Crystal	Symmetry	System	Method	Remark	Result	observed
tetragonal Sn15Pr4Sr	#123	temperature: 1200	PET-OMat, by classical dynamics	-	mean CLTE, 300 K to 1200 K (MD, universal potential) 26.5 ppm/K	-
NaCl-type BiSm	-	-	r2SCAN+rVV10	-	formation enthalpy -1.19 eV atom⁻¹	formation enthalpy = -215.9 kJ/mol (powder, 300 K, direct isoperibolic reaction calorimetry)
Ba2InO3F	P4/nmm	(001) surface	the study of adsorption in HSE06 (starting from r2SCAN's structures)	-	HSE06 adsorption energy of CO -0.07 eV	-
monoclinic BiS2	#12	-	r2SCAN+rVV10	-	ρ 6.29 g/cc; ΔE vs. competing phases 11 meV/atom; cohesive energy 3.27 eV atom⁻¹	-
orthorhombic Ga5Ni2La	#71	-	r2SCAN	-	K0 100 GPa	-
monoclinic V3O5	#13	double counting: following, kelvin: 600	r2SCAN+DMFT at 600 K, paramagnetic	-	largest dynamically screened local magnetic moment along a single axis in the paramagnetic phase (DMFT) 1.93 Bohr magnetons; largest DMFT instantaneous on-site magnetic moment (z component) 2.16 Bohr magnetons	-
Mg16TiSn15As16P16	C2	-	HSEsol	-	calculated energy gap 1.75 eV	-
cubic Tb2Pb2O7	#227	-	HSE06	4f levels left out	calculated Eg^dir 2.29 eV	-
tetragonal V2Mg2SrO8	#110	-	r2SCAN	-	ρ 3.85 g/cc; ΔE vs. competing phases -11 meV/atom; cohesive energy 5.81 eV atom⁻¹	-
(11-1) monoclinic Sc8C5 surface	#12	-	r2SCAN+rVV10	-	work function Φ 3.28 eV	-
åkermanite-type CuSr2Si2O7	-	-	r2SCAN	-	shear modulus μ 44 GPa; elastic modulus 114 GPa	-
monoclinic Fe7Mn6	#8	-	r2SCAN	-	net magnetic moment μ 0.00 Bohr magnetons per atom	-